Calculated properties

compound	space group	system	theory	remark	result	observed
Sr2ZrRuO6	I4/m	neutral Sr vacancy, 30-atom cell	r2SCAN	-	density of states within about 0.4 eV of the Fermi level 0.125 states/eV per atom; spin polarisation near the Fermi level -96.06 %; net spin moment of the cell 8 μB; largest spin moment on one atom 1.417 μB	-
Zr2TiNb3	P-6m2	-	LDA	-	calculated band gap 0.00 eV	-
tetragonal HfZrN2(110) slab	P4/mmm	9.0 Å thick layer	PET-OMat-S (machine-learned potential)	-	surface energy 1.13 J/m²	-
rhombohedral NiCo2V	R-3m	-	LAK	doubtful	density of states within about 0.4 eV of the Fermi level 0.603 states/eV per atom; spin polarisation near the Fermi level -44.10 %; largest spin moment on one atom 1.388 μB	-
monoclinic PtHfSSe3	Pm	atomically thin sheet, 1 layer thick	LDA	-	mean electron effective mass 0.41 electron masses	-
HfZrO4	P21/m	neutral O vacancy (site 4 of 4), 24-atom cell, from the pure elements	PBE	doubtful: it includes the strain energy of another functional's geometry	formation energy 5.74 eV	-
HfZrTiS6	R3	sheet, 2 layers	PBE+D3(BJ)	-	cleavage energy 0.45 J/m²	-
Ge4Si3C	P3m1	(11-20) surface, 3.7 Å film	PBEsol	-	ionization potential 4.83 eV	-
orthorhombic AlGaPt10P2	Pmmm	neutral Al-on-Pt antisite (site 4 of 4), 28-atom supercell	PBE	-	density of states within about 0.4 eV of the Fermi level 0.326 states/eV per atom	-
Zn3STe2	C222	-	HSE06@PBE	-	calculated band gap 1.99 eV	-
monoclinic Co2PtPdO4	P2/m	-	PBE	-	lattice constant a 4.952 Å; lattice constant b 2.855 Å; lattice constant c 6.191 Å; density 9.517 g/cm³; mean distance to the nearest neighbour 1.937 Å; mean distance from Pd to its 2 nearest neighbours 2.022 Å	-
orthorhombic Mo2WNbS8	Pmm2	neutral S-on-Mo antisite (site 1 of 2), 24-atom supercell	PBE+D3(BJ)	-	mean outward shift of the defect site's first shell of neighbours 0.039 Å; largest shift of a host atom 0.058 Å	-
rhombohedral BiTlSeTe(11-20) slab	R3m	4.4 Å thick layer	PBEsol	-	calculated band gap 1.22 eV	-
tetragonal Ba2Te3(110) slab	I41md	4.7 Å thick layer	optB88-vdW	doubtful: it includes the strain energy of another functional's geometry	surface energy 0.41 J/m²	-
orthorhombic germanium monosulfide	Pnma	-	HSE06@PBE	-	calculated band gap 1.66 eV	band gap = 1.8 eV (300 K)
tetragonal CuBiSeO	P4/nmm	-	LDA	-	calculated widest gap near the Fermi level 0.287 eV; calculated gap between filled and empty levels 0.287 eV	band gap = 0.82 eV (powder, infrared diffuse reflectance)
tetragonal BeLiAs(100) slab	P4/nmm	9.4 Å thick layer	SCAN	-	ionization potential 4.43 eV	-
Mg2Zn2S3Se	P3m1	(11-20) surface, 5.9 Å film	r²SCANh	-	calculated band gap 3.78 eV	-
4H-germanium(0001) slab	-	film thickness: 6.7 Å, termination: H	LDA	-	ionization potential 4.17 eV	-
Zr2Pt2GeSi	R3m	(11-20) surface, 6.5 Å film	PBE	-	mean distance to the nearest neighbour 2.574 Å; distance between the film's outermost nuclei 4.557 Å; shortest distance between two atoms 2.470 Å	-
rhombohedral Fe2BiLaO6	R3	Fe-site Ti (site 2 of 2), Ti doping level: 12.5%	vdW-DF-cx	-	density of states within about 0.4 eV of the Fermi level 0.378 states/eV per atom; spin polarisation near the Fermi level -91.45 %; net spin moment of the cell 21.99 μB; largest spin moment on one atom 3.581 μB	-
AlGa2AsSb2	-	film with its surfaces parallel to the (010) planes, ~9 Å thick ({100} of the parent tetragonal lattice), outermost As replaced by P	HSE06@PBE	-	electron affinity 3.75 eV	-
trigonal AlGaN2(11-20) slab	P3m1	4.7 Å thick layer	PBE+D4	-	ionization potential 5.44 eV	-
rock-salt TaC	Fm-3m	(110) surface, 11.1 Å film	vdW-DF-cx	-	work function 4.02 eV	TaC (Fm-3m): work function = 3.8 eV